1. ZrHfBa2O6 in P4/mmm, No. 123: GGA-PBE electron effective mass 0.51 m_e
2. NiFeMn4B4 in C2/m, No. 12: revPBE density of states within about 0.2 eV of the Fermi level 0.654 states/eV per atom, spin polarisation near the Fermi level -0.93 %, largest spin moment on one atom 2.223 μB
3. SrCaTi2O6 in I4mm: revPBE (remark: doubtful: it includes the strain energy of another functional's geometry) formation energy -3.1 eV/atom
4. gallium(III) arsenide in Pa-3, No. 205, on the lattice of InAs: r²SCAN shear modulus (Hill average) 28.89 GPa, Young's modulus (Hill average) 58.15 GPa, elastic constant C11 55.13 GPa, elastic constant C12 1.89 GPa, elastic constant C44 30.51 GPa, Poisson's ratio (Hill average) 0.006 [experiment: unstrained GaAs (F-43m): shear modulus = 46.6 GPa, Young's modulus = 119 GPa (single crystal), Poisson's ratio = 0.24]
5. ordered Hg0.5Zn0.5Se in P3m1, No. 156, P3m1 order with 12% unlike pairs: PET-MAD-S 1.6 (machine-learned potential) volume 26 Å³/atom
6. PtPdNi2Ge4 in Pm: rSCAN density of states within about 0.2 eV of the Fermi level 0.260 states/eV per atom
7. Ga4Au in Ccce, No. 68: GGA-PBE density of states within about 0.4 eV of the Fermi level 0.372 states/eV per atom
8. FeCo2Si in Fm-3m, No. 225: PW91 magnetic moment 1.3 μB/atom [experiment: net moment = 1.49 μB/atom (at 5 K, by SQUID magnetometry, on a polycrystal)]
9. TiWO4 in P-6m2, No. 187, on the lattice of WMoO4: LDA (remark: doubtful) density of states within about 0.2 eV of the Fermi level 0.156 states/eV per atom
10. B2 CoFe in Pm-3m: LDA magnetic moment 2.1 μB/atom [experiment: saturation moment per atom = 2.4 μB (nearly complete atomic order)]
11. zinc metagermanate in Cm, No. 8: GGA-PBE density 5.404 g/cm³, mean distance to the nearest neighbour 1.851 Å, lattice constant a 12.69 Å, lattice constant b 3.011 Å, lattice constant c 6.180 Å, β of the conventional cell 104.6 °
12. AuScSe2 in P3m1: SevenNet-0 (machine-learned potential) (remark: doubtful: it relaxed to a cell whose proportions differ from the given one's by over 8%; without LO-TO splitting) highest zone-center phonon 268 cm-1
13. arsenic(III) telluride, atomically thin sheet, -1.5% uniaxial strain along a shortest lattice vector: PBEsol+D3(BJ) ionization potential 4.7 eV
14. SnTiCa2O6 in Amm2, No. 38: GGA-PBE lattice constant a 3.772 Å, lattice constant b 7.631 Å, lattice constant c 9.691 Å, density 4.080 g/cm³, mean distance to the nearest neighbour 2.005 Å
15. Co3Ni4Ge4 in P3m1, +1% biaxial strain in the (11-20) plane: GGA-PBEsol lattice constant a 3.940 Å, lattice constant c 9.913 Å, density 8.835 g/cm³, mean distance to the nearest neighbour 2.344 Å, shortest distance from Co to its first shell of neighbours 2.259 Å, longest distance from Co to its first shell of neighbours 2.615 Å
16. 2H-carborundum in P6_3mc, No. 186, -0.75% biaxial strain in the (0001) plane: GGA-PBE strain normal to the (0001) plane 0.139 %
17. cobalt monoselenide in P6_3/mmc, No. 194, at 4 GPa: GGA-PBEsol lattice constant a 3.522 Å, lattice constant c 5.065 Å, density 8.418 g/cm³, mean distance to the nearest neighbour 2.395 Å, shortest distance from Se to its first shell of neighbours 2.395 Å, longest distance from Se to its first shell of neighbours 2.395 Å [experiment: CoSe (B8, P63/mmc) at ambient pressure: density = 7.647 g/cm³; CoSe (freboldite, P63/mmc) at ambient pressure: a = 3.61, c = 5.28 Å]
18. GaSiGe2 in P2, No. 3: LDA density 5.918 g/cm³, mean distance to the nearest neighbour 2.555 Å, lattice constant a 2.757 Å, lattice constant b 7.074 Å, lattice constant c 3.753 Å, β of the conventional cell 111.3 °
19. MoHf2N3 in P-3m1, No. 164: GGA-PBE density of states within about 0.2 eV of the Fermi level 0.444 states/eV per atom
20. M'-yttrium orthotantalate in P2/c, No. 13, +0.5% biaxial strain in the (100) plane: HSE06@PBE calculated smallest direct gap 6.372 eV [experiment: unstrained YTaO4 (C2/c): optical gap = 5.0 eV (single crystal, absorption edge from Tauc plots of polarized transmittance)]
21. TiVSi2 in Immm: GGA-PBEsol volume 13 Å³/atom
22. hexagonal gadolinium(III) oxide, +1% biaxial strain in the (0001) plane, other dimensions held: LDA (VWN) magnetic moment 2.8 μB/atom
23. PbSiS4 in I-4, No. 82, at 6 GPa: GGA-PBEsol volume 21 Å³/atom
24. ordered Si0.125Ge0.875 in Pmm2, No. 25, +1.5% shear strain between [100] and [010]: HSEsol calculated band gap 0.6 eV